At the HSE06 hybrid DFT level, CaF2 [P42/mnm] shows a cell volume per atom of 16 A^3/atom. Experimentally, CaF2 (Fm-3m) has a volume of 13.58 Å³/atom (diffraction).
At the HSE06 hybrid DFT level, Cd substituting for Ti in Ti3Pt [Pm-3n] (16.7% Cd) shows a DOS near E_F (about ±0.4 eV) of 0.732 states/eV per atom.
At the HISS level, YNb2B6 [P6/mmm] shows a DOS near E_F (about ±0.2 eV) of 0.197 states/eV per atom.
According to HSE06 hybrid DFT, a (11-20) slab of Sc5C [R-3m] (4.9 Å film) (remark: doubtful: it includes the strain energy of another functional's geometry) has a surface energy of 1.5 J/m².
According to r2SCAN meta-GGA, Hf4C2AsTe [P-6m2] has an a-axis lattice constant of 3.473 Å, a cell parameter along the c axis of 12.75 Å, a D_calc of 11.72 g/cm^3, an average nearest-neighbor distance ⟨d_NN⟩ of 2.456 Å and a shortest interatomic contact of 2.325 Å.
At the r2SCAN meta-GGA level, a Sn dopant on an As site (site 2 of 6) in In4Ga3As6Sb [Cm] (1 in 18) shows an a-axis lattice constant of 7.351 Å, a lattice constant b of 4.240 Å, a cell parameter along the c axis of 24.59 Å, a mean distance between the dopant and its 4 nearest neighbours of 2.743 Å and a change in cell volume per atom of 1.083 %.
At the r2SCAN meta-GGA level, the (001) surface of HfFeGe [P4/nmm] (12.4 Å film) shows an average nearest-neighbor distance ⟨d_NN⟩ of 2.500 Å, a film thickness (nucleus to nucleus) of 9.575 Å and a shortest interatomic contact of 2.430 Å.
According to r2SCAN meta-GGA, Y4RuCu2Zn [R-3m] has a cell volume per atom of 21 A^3/atom.